Q: What does r2SCAN give for MgCuSn [F-43m, #216]?
A: The bulk modulus K is 73 GPa.

Task: estimate the r2SCAN result for Ba2MnZn2As2O2 [I4/mmm, #139].
Answer: atomic volume 19.3 A^3/atom

Task: estimate the Boltzmann equation in r²SCAN+rVV10, with Cd's mass set to 65.4 result for chalcopyrite CdSiSb2 (temperature: 300, mass of: Cd, mass: 65.4).
Answer: directionally averaged κL at room temperature from the r2SCAN phonon BTE with one element's mass altered 8.05 W/m·K, r2SCAN Boltzmann-transport lattice thermal conductivity κl along the best-conducting direction at room temperature after mass substitution on one element 8.32 W/m·K, lattice thermal conductivity along the least conductive direction at room temperature (BTE, r2SCAN, one element's atomic mass modified) 7.53 W/m·K, κ_lat anisotropy ratio (max/min) at room temperature from the r2SCAN phonon BTE with mass substitution on a single element 1.10, κ_lat (avg., isotopically pure, 300 K, r2SCAN-BTE, mass of one element modified) 8.16 W/m·K and mean relative phonon linewidth at room temperature (BTE, r2SCAN, one element's mass changed) 0.85 %

Task: estimate the r²SCAN, with independent particles result for PdAg3 [I4/mmm].
Answer: imaginary part of the film's refractive index at 365 nm 2.24 and refractive index n of the film at 365 nm 1.55

Q: What does r2SCAN give for Ta4FeGa [P3m1, #156]?
A: The maximum on-site magnetic moment is 2.23 μ_B, the saturation magnetisation μ_0M_s is 0.00 T, the magnitude of the spin polarization at the Fermi level is 0.00 % and the energy by which FM order is favored over the best competing order is -22 meV per magnetic atom.

Task: estimate the HSE06 result for Ba3Ge2Sb4 [P2_1/c, #14].
Answer: n-type Fermi surface complexity factor Nv*K* from HSE06 2.3, smallest principal electron effective mass (HSE06) 0.45 m₀, HSE06 electron effective mass along the heaviest direction 1.06 m₀, HSE06 minimum direct CB1–CB2 splitting near the CBM 0.00 eV, assured electron complexity factor (HSE06) 1.8 and assured m*_DOS,e (HSE06) 0.94 m₀

Q: What does r2SCAN give for niobyl phosphate [Cc, #9]?
A: The total magnetic moment per atom is 0.00 μB per atom.

Q: What does r2SCAN give for a (110)-oriented surface of wurtzite-stannite Cu2ZnGeTe4?
A: The specific surface energy is 0.24 J m⁻².

In experiments on CsCoO2 (Cmce), the ordered moment is 2.628 μB (for Co, 300 K, neutron powder diffraction).
Task: estimate the r²SCAN+U+rVV10 result for CsCoO2 [P2_1/c, #14].
Answer: maximum on-site magnetic moment 2.69 μ_B, saturation magnetisation μ_0M_s 0.00 T and energy by which FM order is favored over the best competing order -207 meV per magnetic atom

Q: What does r²SCANh give for KTaS5 [P21/c]?
A: The total magnetic moment per atom is 0.00 μB per atom.

Q: What does r²SCAN+rVV10 give for ScAsTe [Pnma, #62]?
A: The D_calc is 6.17 g/cm³, the energy above the lowest-energy combination of other phases is 22 meV per atom and the energy of cohesion is 4.40 eV per atom.

Task: estimate the r²SCAN, intrinsic part, bands filled at 300 K result for PtBiSb [P2_13, #198].
Answer: σSH (r2SCAN, spin ∥ spin current) 51 ħ/e S/cm and r2SCAN SHC 154 ħ/e S/cm

In experiments on PbSe (Fm-3m), the electronic permittivity is 24 (cubic).
Q: What does HSE06, on the structure from r²SCAN+rVV10 give for rock-salt PbSe [Fm-3m]?
A: The HSE06 electronic dielectric constant is 16.61.

Task: estimate the r2SCAN result for Nb2Ru3Cd [P4/mmm, #123].
Answer: λ⟨ω²⟩ 82.6 meV² and Allen-Dynes logarithmic average frequency ωln (r2SCAN, any SOC correction included) 18.5 meV

Q: What does r²SCAN+rVV10 give for ZnBe2Te3 [Imm2, #44]?
A: The atomic volume is 24.2 A^3/atom.

Task: estimate the r2SCAN result for CaPd2Ga [P63/mmc].
Answer: lowest principal resistivity ρ_min at room temperature (phonon scattering only) 9.21 micro-ohm cm

Task: estimate the G₀W₀@r²SCAN result for β-tantalum hemihydride [C222, #21].
Answer: G0W0 quasiparticle lifetime of electrons 2 eV above the Fermi level 9.3 fs, inelastic mean free path of electrons at 2 eV from one-shot GW 7.6 nm, inelastic mean free path of electrons at 5 eV from one-shot GW 1.1 nm, hot-hole lifetime at 2 eV (G0W0) 4.1 fs and G0W0 hole inelastic mean free path at 2 eV 1.2 nm

Task: estimate the HSE06 result for TlCuHfSe3 [Cmcm, #63].
Answer: BTE-calculated a-axis lattice thermal conductivity κL at room temperature at the HSE06 level 1.13 W/m·K, κL along b at room temperature (BTE, HSE06) 0.25 W/m·K, lattice thermal cond. κ_latt ∥ c (T = 300 K, HSE06, Boltzmann eq.) 0.89 W/m·K, phonon mean free path at which the normalized cumulative κL reaches 0.5 (BTE with HSE06, T = 300 K) 3.0 nm, mean lattice contribution to the thermal conductivity at room temperature with all elements monoisotopic (Boltzmann equation, HSE06) 0.76 W/m·K and four-phonon scattering fraction for heat-carrying phonons at room temperature (BTE, HSE06) 22.4 %

Task: estimate the r2SCAN result for AcGaO3 [Pm-3m, #221].
Answer: atomic volume 12.3 A^3/atom

Q: What does TASK give for Ag2WSe4 [I-42m, #121]?
A: The calculated Eg,dir^TASK − Eg,fund^TASK is 0.25 eV.

Task: estimate the r2SCAN result for CeMgAg [P-62m, #189] (remark: the magnetic order is undecided).
Answer: maximum on-site magnetic moment 1.13 μ_B, saturation magnetisation μ_0M_s 0.22 T, magnitude of the spin polarization at the Fermi level 21 % and energy by which FM order is favored over the best competing order 8 meV per magnetic atom

Task: estimate the r²SCAN+rVV10 result for Ac3AlSe6 [Cmc2_1, #36].
Answer: lattice thermal conductivity along the most conductive direction at room temperature (BTE, r2SCAN) 2.04 W/m·K

Task: estimate the r2SCAN result for Ca2CoIn8 [P4/mmm, #123].
Answer: bulk modulus K 52 GPa

Q: What does G₀W₀@r²SCAN give for GeSe2 [Fdd2] (start: r²SCAN, carriers: electrons)?
A: The G0W0 electron effective mass along the lightest direction is 1.36 m₀, the G0W0 electron effective mass along the heaviest direction is 2.51 m₀, the assured G0W0 electron DOS effective mass is 2.33 m₀, the G0W0 Fermi surface complexity factor for electrons is 1.4 and the assured electron Fermi-surface complexity factor Nv*K* at the G₀W₀ level is 1.4.

Q: What does r²SCAN+rVV10 give for Mg2CdS3 [Fdd2]?
A: The D_calc is 3.06 g/cm³, the energy above the lowest-energy combination of other phases is 39 meV per atom and the energy of cohesion is 3.72 eV per atom.

Task: estimate the r²SCAN+rVV10 result for BaAu2S2 [I4_1/amd, #141].
Answer: shear modulus μ 11 GPa and Young's modulus 30 GPa

Task: estimate the r2SCAN result for nickel tantalate [P4_2/mnm, #136].
Answer: total magnetic moment per atom 0.00 μB per atom

Q: What does r2SCAN give for Zr3GeO8 [I-42m, #121]?
A: The shear modulus μ is 64 GPa and the Young's modulus is 175 GPa.

Q: What does r2SCAN give for a (210)-oriented surface of ZrZn [Pm-3m, #221]?
A: The work function φ is 3.91 eV.

Q: What does phonons alone in r²SCAN, at 300 K give for Tm5Ti3N8 [R-3m, #166]?
A: The electron mean free path λ at room temperature (r2SCAN, with any SOC correction) is 5.0 nm and the ρph(300 K) is 28.12 micro-ohm cm.

Task: estimate the r²SCAN+rVV10 result for a (10-14)-oriented surface of CdGaSbTe [R3m, #160].
Answer: specific surface energy 0.62 J m⁻²

Experiment gives ZnP2O6 (amorphous) a density of 2.88 g/cm³ (melt-quenched glass).
Task: estimate the r2SCAN result for α-zinc metaphosphate.
Answer: D_calc 3.63 g/cm³, energy above the lowest-energy combination of other phases -37 meV per atom and energy of cohesion 5.01 eV per atom